Simulation summary

According to MS2, monoclinic GeSi5 in P2/c, #13 (+3% (001) biaxial strain) has a theoretical band gap of 0.50 eV. At the r2SCAN+D3(BJ) level, trigonal Mo2TaS5Te in P3m1, #156 shows an elastic constant C33 of 52.31 GPa, an elastic constant C44 of 16.40 GPa and a Poisson's ratio (Hill average) of 0.230. According to DFT (PBEsol), rhombohedral Cu3KRb2As2 in R-3m, #166 has a lowest optical phonon at the zone centre (negative if imaginary) of 47.35 cm⁻¹, a mean electronic relative permittivity of 7.411, an onset of strong absorption (10 per μm) of 1.720 eV, a reflectance at 589 nm of 35.41 %, a refractive index at 589 nm of 3.436 and an extinction coefficient at 589 nm of 1.264. According to SevenNet-l3i5 (machine-learned potential), CrSbF6 in R-3 has a bulk modulus of 14 GPa. According to DFT (PBEsol), tetragonal PdPtCo6 in P4/mmm, #123 (uniaxial [110] strain of +1.2%) has a mean transverse strain of -0.331 %. According to DFT (PBEsol), hexagonal PdUGe in P-62m, #189 has a density of 12.29 g/cm³, a mean distance to the nearest neighbour of 2.731 Å, a lattice constant a of 6.878 Å, a lattice constant c of 4.127 Å and a mean distance from the Ge site to its 12 nearest neighbours of 2.978 Å. At the PET-OMAD-S (machine-learned potential) level, triclinic ZnAg2AsSeS3 in P1, #1 shows a volume of 22.3 Å³ per atom. According to r2SCAN+rVV10, monoclinic SnAg2SbTe4 in P2/m, #10 has a density of states within about 0.2 eV of the Fermi level of 0.239 states/eV per atom. According to hybrid DFT (HSE06), tetragonal Hg2GeTe4 in I-4, #82 (-3% (100) biaxial strain) has a lattice constant c of 11.98 Å, a density of 7.202 g/cm³, a mean distance to the nearest neighbour of 2.667 Å, a shortest distance from Te to its first shell of neighbours of 2.595 Å, a longest distance from Te to its first shell of neighbours of 2.859 Å and a strain normal to the (100) plane of 2.947 %. At the rev-vdW-DF2 level, In4Ga2Se5S in P3m1 (+1.2% uniaxial strain along [1-100]) shows an energy relative to the unstrained cell of 0.728 meV/atom and a uniaxial stress, positive in tension of 0.713 GPa. According to PBEsol+DMFT, Co3Ni2 in P4/mmm (+2.25% biaxial strain in the (110) plane) has a largest lasting moment of a d shell in the paramagnet of 1.117 μB, a largest instantaneous moment of a d shell of 1.699 μB and a mass enhancement of the quasiparticles of 2.547. According to DFT (LDA), monoclinic CuNCO in P2_1/m, #11 (remark: doubtful) has a mean electron effective mass of 1.76 electron masses. According to EAM (force field), orthorhombic CoAlWTi3 in Amm2, #38 (remark: without LO-TO splitting) has a highest zone-center phonon frequency of 310 cm⁻¹. According to DFT (PBEsol), hexagonal GaRhGd in P-62m, #189 has a density of 9.773 g/cm³, a mean distance to the nearest neighbour of 2.725 Å, a lattice constant a of 7.111 Å, a lattice constant c of 3.840 Å and a mean distance from the Gd site to its 15 nearest neighbours of 3.219 Å. At the DD-r2SCANH level, cubic KRb2NF6 in Fm-3m, #225 shows a theoretical band gap of 6.63 eV. According to DFT (PBEsol), MgHg2Zn3Se6 in Cm (remark: doubtful: the gap is so narrow that the bands may be inverted) has a hole mass (harmonic mean over directions) of 0.122 m_e. At the hybrid DFT (HSE06) level, monoclinic Cu2SiSe3 in Cc, #9 shows a theoretical band gap of 1.43 eV. In experiments on CH4N2S (P21/c) at ambient pressure, the refractive index is 1.546 (at 589 nm, least principal value, 298 K). At the HSE06+BSE level, monoclinic CH4N2S (thiourea) in P2_1/c, #14 (under 2 GPa pressure) shows a binding energy of the lowest direct exciton of 2.058 eV and a refractive index at 589 nm with excitons of 1.857. According to DFT (PBEsol), tetragonal Ni5Pt3 in I-4m2, #119 (lattice parameters set to Pt3Pd5 values) has a net magnetic moment of 0.64 μB per atom. According to DFT (r2SCAN), Lu3CuO6 in P-1 (-1.5% uniaxial strain along [010]) has a longest distance from Cu to its first shell of neighbours of 1.865 Å and a mean transverse strain of 0.445 %. According to r2SCAN+D3(BJ), C4H4N8 in P21/c (at 6 GPa) (remark: without LO-TO splitting) has a highest zone-center phonon frequency of 3338 cm⁻¹. At the SevenNet-l3i5 (machine-learned potential) level, monoclinic Mo4Ti in C2/m, #12 (+3% (010) biaxial strain, out-of-plane dimension fixed) shows an energy relative to the unstrained cell of 38.92 meV/atom and a mean in-plane stress, positive in tension of 12.31 GPa. At the GAM level, orthorhombic Pd2Ag6Ru in Immm, #71 (remark: doubtful) shows a density of states within about 0.2 eV of the Fermi level of 0.763 states/eV per atom and a largest spin moment on one atom of 2.037 μB. At the rSCAN level, LaBiO3 in P-3m1 (on the lattice of YBiO3) (remark: doubtful) shows a mean electron effective mass of 0.82 electron masses. Measurements on C3H9ClSi (P21/m) find a = 6.292, b = 7.735, c = 6.745 Å (single crystal, 157 K, single-crystal X-ray diffraction, on the paper's own axes). According to HSE06+D3, monoclinic C3H9ClSi in P2_1/m, #11 (remark: doubtful: two programs disagree under rVV10) has a lattice constant a of 6.274 Å, a lattice constant b of 7.617 Å and a lattice constant c of 6.550 Å. According to MACE-MPA-0 (machine-learned potential), monoclinic Co4WV3Ge4 in Pm, #6 has a volume of 13.0 Å³ per atom. According to r2SCAN+rVV10, tetragonal FeRuBi2O6 in P4/mmm, #123 has a theoretical band gap of 0.00 eV. At the PET-OMat-S (machine-learned potential) level, hexagonal Ga2MnV3C2 in P-6m2, #187 shows a transverse speed of sound in a polycrystal of 4.096 km/s and an elastic Debye temperature of 592.8 K. At the hybrid DFT (HSE06) level, rhombohedral Ga4CdSb4S in R3m, #160 shows a volume of 28.3 Å³ per atom. At the DFT (PBEsol) level, tetragonal Ag2Pt5Zr in I4/mmm, #139 shows a volume of 15.9 Å³ per atom. According to DFT (r2SCAN), tetragonal CuAg in P4/mmm, #123 (uniaxial [110] strain of -1.5%) has a volume of 14.4 Å³ per atom. According to HSEsol, Ti3RuZn2 in P4/mmm has a theoretical band gap of 0.00 eV.